Computed values

* NbMo₄Pt₂Rh (space group P4̄m2): MACE-MPA-0 (machine-learned potential) volume 16.0 Å³ per atom
* TiPd₂ (space group I4/mmm), uniaxial [001] strain of -2%: r2SCAN volume 15.1 Å³ per atom
* K3SbTe4 (space group I-43m): vdW-DF-C09 volume 36.0 Å³ per atom
* Li₃TaSe₂Te₂ (space group Cmm2): r2SCAN volume 33.5 Å³ per atom
* SrSiO3 (space group Pm-3m): rev-vdW-DF2 volume 9.9 Å³ per atom [measured: SrSiO3 (C2/c): volume 14.92 Å³/atom (293 K, diffraction)]
* TiSiC₂ (space group P3m1), at p = 9 GPa: WC volume 11.0 Å³ per atom
* L21 VRu₂Si, at p = 7.5 GPa: r2SCAN (remark: not the ground state) volume 12.5 Å³ per atom
* Ta2N (space group P-31m): HSE06 volume 13.2 Å³ per atom
* RbLiPtF6 (space group P312): SevenNet-0 (machine-learned potential) volume 17.1 Å³ per atom
* In₄Bi (space group P3̄m1): OFR2 volume 26.9 Å³ per atom
* SrCaAuAs (space group F4̄3m): vdW-DF-C09 volume 24.8 Å³ per atom
* BaMgZn₂Ge₂ (space group C2/m): r2SCAN volume 22.0 Å³ per atom